When hexagonal diamond (C) is calculated with LDA (remark: without LO-TO splitting), the highest-frequency Γ mode without LO–TO splitting is 1344 cm-1. As measured, C (diamond, Fd-3m) has a highest zone-centre phonon of 1332 cm⁻¹ (single crystal, T2g, Raman). We ran SevenNet-0 (machine-learned potential) on Ce1 O1 P1 Pt1 in #129 and found that its G_VRH is 35.61 GPa, its VRH Young's modulus is 96.70 GPa, its C11 is 159.1 GPa, its C12 is 89.39 GPa, its C13 is 94.87 GPa and its C33 is 144.7 GPa. We ran DD-r2SCANH on Ca1 O6 V2 in #12 and found that its computed Eg (direct) is 5.491 eV. We ran DD-RSH-CAM on C2H8CdI2N4Se2 in #14 (using the C2H8CdI2N4S2 cell parameters) and found that its computed Eg (direct) is 5.188 eV. We ran r²SCAN on Bi2 Hf5 N3 in #166 and found that its near-Fermi-level density of states (DOS, window half-width ≈ 0.2 eV) is 0.469 states/eV per atom. We ran SCAN+rVV10 on Ag1 Fe1 Ga2 Pt4 in #123 (remark: not the ground state) and found that its net spin moment is 0.47 μB per atom. When PdSn3P4 in Amm2 is calculated with r²SCAN, the mean atomic volume is 24.3 Å3/atom. When As2 Zn1 in #164 is calculated with HSE06, the near-Fermi-level density of states (DOS, window half-width ≈ 0.2 eV) is 0.303 states/eV per atom and the average Fermi velocity is 10.42 10⁵ m/s. We ran GAM on Au2 Ga5 In1 Sr2 in #5 and found that its computed VBM–CBM gap is 0.00 eV. We ran TASK on InGaSe2 in P3m1 and found that its harmonic average of the effective mass of holes over crystal directions is 0.401 mₑ. We ran PBEsol on ordered Hf0.75Zr0.25O2 in #121 (biaxially strained by +2% in the (001) plane) and found that its CBM effective mass is 0.77 mₑ. When ordered NaBr0.5I0.5 in #123 (67% unlike-species pairs, P2/m ordering) is calculated with HSE06, the mass per unit volume is 3.433 g cm⁻³ and the mean nearest-neighbour (NN) spacing is 3.121 Å. We ran SCAN on Al6 Cr6 Mn1 in #71 (using the MnCr6Ga6 cell parameters) and found that its near-Fermi-level density of states (DOS, window half-width ≈ 0.4 eV) is 0.642 states/eV per atom and its highest spin moment of any atom is 3.823 Bohr magnetons. When Lu in #194 (under uniaxial strain of -0.75% in the [11-20] direction) is calculated with r²SCAN, the mean atomic volume is 28.9 Å3/atom. In the lab, unstrained Lu (P63/mmc) shows a volume of 29.69 Å³/atom (diffraction). When Al1 K1 S2 in #5 is calculated with PBEsol (remark: doubtful), the harmonic average of the effective mass of holes over crystal directions is 2.375 mₑ. We ran HSE06 on LaPdAl in P-6m2 (remark: doubtful: it includes the strain energy of another functional's geometry) and found that its formation energy is -0.85 eV per atom.